DFT results

Task: estimate the DFT (PBEsol) result for Te in P4/mmm.
Answer: bulk modulus 60 GPa
In the lab, Te (trigonal chain structure, P3121) shows a bulk modulus of 19.4 GPa (high-pressure x-ray diffraction).

Q: What does PET-MAD-S 1.6 (machine-learned potential) give for TlSe-type InTlTe2?
A: The bulk modulus is 21 GPa.
Experimentally, it has a bulk modulus of 19.4 GPa (tetragonal TlSe-type (B37), powder, high-pressure synchrotron XRD).

Task: estimate the DFT (PBEsol) result for rutile-type WO2.
Answer: bulk modulus 314 GPa

Task: estimate the PET-OMat-S+D3(BJ) (machine-learned potential) result for In3GaAlSb5 in Cm.
Answer: bulk modulus 45 GPa

Q: What does MACE-MPA-0 (machine-learned potential) give for Li2SO3 in Cc?
A: The bulk modulus is 53 GPa.

Task: estimate the EAM (force field) result for Fe2Co2PtNi3 in Pmm2.
Answer: bulk modulus 174 GPa

Q: What does DFT (PBE) give for ordered Sn0.2Si0.8C in P3m1?
A: The bulk modulus is 188 GPa.

Task: estimate the DFT (PBEsol) result for SrCdF4 in R-3m.
Answer: bulk modulus 89 GPa

Q: What does SevenNet-l3i5 (machine-learned potential) give for WTeO6 in P4mm?
A: The bulk modulus is 161 GPa.

Task: estimate the MACE-MPA-0 (machine-learned potential) result for Ca3Li3SbPAs in P-6.
Answer: bulk modulus 44 GPa

Task: estimate the DFT (PBE) result for PbGe in F-43m (on the lattice of SnGe).
Answer: bulk modulus 58 GPa

Task: estimate the DFT (PBEsol) result for TaSiC2 in R3m.
Answer: bulk modulus 209 GPa

Q: What does MACE-MPA-0 (machine-learned potential) give for BaGeO3 in P63mc?
A: The bulk modulus is 50 GPa.

Task: estimate the PET-OMat-S (machine-learned potential) result for Zn2AsBr in P3m1.
Answer: bulk modulus 18 GPa

Task: estimate the DFT (PBE) result for cubic GaP.
Answer: bulk modulus 76 GPa
Experiment gives it a bulk modulus of 88 GPa (293 K).

Task: estimate the MACE-MPA-0 (machine-learned potential) result for SnSi2Ge3 in I-4m2.
Answer: bulk modulus 64 GPa